According to DFT (r2SCAN), Cu5AlSi (C2/m) has a computed Eg of 0.00 eV.
According to r2SCAN+rVV10, Y2Cr2S5 (P21/c) has a mass density of 4.09 g cm⁻³, an E_compound − E_competing phases of 28 meV/atom and an E_coh of 5.23 eV/atom.
According to DFT (r2SCAN), Ge2TaO6 (P21/c) has a formation energy per atom of -2.21 eV/atom.
According to DFT (r2SCAN), Fe2Al5Ge3 (P1) has a mass density of 5.02 g cm⁻³, an E_coh of 3.90 eV/atom and a N(EF) of 0.335 per eV per atom.
At the r2SCAN+rVV10 level, tetragonal hafnium oxide shows a volume of 11.0 Å^3/atom. As measured, HfO2 (P21/c) has a volume of 11.53 Å³/atom (diffraction).
According to DFT (r2SCAN), SnC2 (P-3m1) (without spin polarization) has a formation energy per atom of 0.14 eV/atom.
According to r2SCAN+U, BaLaMnF7 (P-1) has a computed Eg of 4.55 eV.
At the DFT (r2SCAN) level, Ca5GeP2 (P212121) shows a formation energy per atom of -1.07 eV/atom.
According to DFT (r2SCAN), ZnMo2O5 (Immm) has a magnetization M of 0.00 μ_B/atom.
According to derived from DFT (r2SCAN), YbBeCl4 (Pnna) (start: r²SCAN) has an energy gap Eg of the r²SCAN calculation used as input to G₀W₀ of 1.87 eV.
According to DFT (r2SCAN), Mn2IrAl (Cmcm) has a magnetization M of 0.00 μ_B/atom.
According to r2SCAN, from the elastic constants, Ac4Ni3Pt2Hf5Ge4As2F10 (R3m) has a polycrystalline longitudinal sound velocity of 4.52 km/s, a polycrystalline transverse sound velocity of 2.40 km/s and a Debye temperature (TD) derived from the elastic tensor of 308 K.
According to r2SCAN+rVV10, ZnWS4 (I-4) has a formation energy per atom of -0.54 eV/atom.
At the DFT (r2SCAN) level, MnTcO3 (Pnma) shows a spin-spiral stabilization energy relative to the most stable collinear configuration of 0.0 meV per magnetic atom, a spin-spiral twist rate q of 0 ° per nm, a spin-spiral turn angle between the closest neighbors that turn, measured from collinear alignment of 0.00 deg and a fraction of the spin-twist energy cost canceled by competing exchange interactions of 40 %.
According to r2SCAN+rVV10, RhSbTeO6 (P21) has a mass density of 6.89 g cm⁻³, an E_compound − E_competing phases of 32 meV/atom and an E_coh of 4.39 eV/atom.
According to hybrid DFT (HSE06), Ba2Fe6O11 (C2) has a volume of 15.5 Å^3/atom. In the lab, Ba2Fe6O11 (Pnnm) shows a volume of 13.97 Å³/atom (diffraction).
At the DFT (r2SCAN) level, Y3ScSi3 (P21/c) shows a volume of 22.4 Å^3/atom.
At the r2SCAN+rVV10 level, W3SiN5 (P-3) shows a mass density of 11.58 g cm⁻³, an E_compound − E_competing phases of 3 meV/atom, an E_coh of 6.80 eV/atom and a N(EF) of 0.03 per eV per atom.
At the DFT (r2SCAN) level, Cu3ScO3 (Pnna) shows a mass density of 5.62 g cm⁻³, an E_compound − E_competing phases of 59 meV/atom and an E_coh of 5.11 eV/atom.
At the DFT (r2SCAN) level, RaRuO4 (I41/amd) shows a spin-spiral stabilization energy relative to the most stable collinear configuration of 1.3 meV per magnetic atom, a spin-spiral twist rate q of 333 ° per nm, a spin-spiral wavelength λ of 11 Å and a spin-spiral turn angle between the closest neighbors that turn, measured from collinear alignment of 66 deg.
At the r2SCAN+rVV10 level, lithium indium telluride (LiInTe2) (P-4m2) shows a formation energy per atom of -0.74 eV/atom.
At the DFT (r2SCAN) level, La3Sn (I-4) (without spin polarization) shows a mass density of 6.30 g cm⁻³, an E_coh of 4.27 eV/atom and a N(EF) of 1.306 per eV per atom.
According to r2SCAN+U, Cr2O(SO4)2 (C2/c) has a compression modulus of 77 GPa.
According to DFT (r2SCAN), Ti3VN5 (Cm) has a formation energy per atom of -1.57 eV/atom.
At the HSEsol level, CsNa3TiSe4 (P-43m) shows a formation energy per atom of -1.29 eV/atom.
According to DFT (r2SCAN), Cr2Si (Pnma) has a maximum local magnetic moment of 2.81 Bohr magnetons, a μ_0M_s of 0.00 T, a magnitude of the spin polarisation of the Fermi-level density of states of 0.00 % and an energy of the lowest non-ferromagnetic order relative to the ferromagnetic state of -172.9 meV per magnetic atom.
According to DFT (r2SCAN), Cr2V2O2(BO4)(PO4) (C2) has a compression modulus of 211 GPa.
According to DFT (r2SCAN), Mg4HfN4 (R-3m) has a formation energy per atom of -1.14 eV/atom.
At the DFT (r2SCAN) level, Sc2Ge5 (C2/m) shows a volume of 20.6 Å^3/atom.
According to DFT (r2SCAN), SrMg2N2 (P-3m1) (without spin polarization) has a formation energy per atom of -0.87 eV/atom.
At the r2SCAN+rVV10 level, V2AlAs3 (I4/mmm) shows a formation energy per atom of -0.39 eV/atom.
At the r2SCAN+U level, CrV2O6 (P42/mnm) shows a magnetization M of 0.44 μ_B/atom.